Simulation summary

r²SCAN gives Nb₂Mn₃Ni [P6₃/mmc, No. 194] a volume of 14 Å³ per atom.

r²SCAN predicts that YZr₄N₄ [I4/m, No. 87] has a volume of 14 Å³ per atom.

r²SCAN predicts that GaRuO₄ [P2/c, No. 13] has a volume of 10 Å³ per atom.

r²SCAN predicts that LaRh₃B₂ [P6/mmm, No. 191] has a volume of 14 Å³ per atom. Measurements on LaRh3B2 (P6/mmm) find a volume of 13.63 Å³/atom (diffraction).

r2SCAN+rVV10 gives zinc-blende ZnS a volume of 19 Å³ per atom. As measured, ZnS (F-43m) has a volume of 19.84 Å³/atom (diffraction).

r²SCAN predicts that NaPt₆Ge₄ [P6̄m2, No. 187] has a volume of 16 Å³ per atom.

r²SCAN gives CuMg3O4 [I4/mmm] a volume of 9 Å³ per atom.

r²SCAN predicts that Sc₂Ni [Fd3̄m, No. 227] has a volume of 18 Å³ per atom.

r2SCAN+D4 predicts that LiBiGeTe₃ [P3m1, No. 156] has a volume of 29 Å³ per atom.

r2SCAN+rVV10 gives orthorhombic LiMgN a volume of 10 Å³ per atom.

PBEsol predicts that Sc6Ni2Si [Immm] has a volume of 19 Å³ per atom.

r²SCAN gives FeCoSi [Pnma, No. 62] a volume of 11 Å³ per atom.